Calculated properties

* PtTe (R-3m), +1.2% uniaxial strain along [1-100]: LDA (VWN) theoretical band gap E_g 0.00 eV; vs measured: unstrained PtTe (R-3m): band gap = 0 eV (a metal, no gap)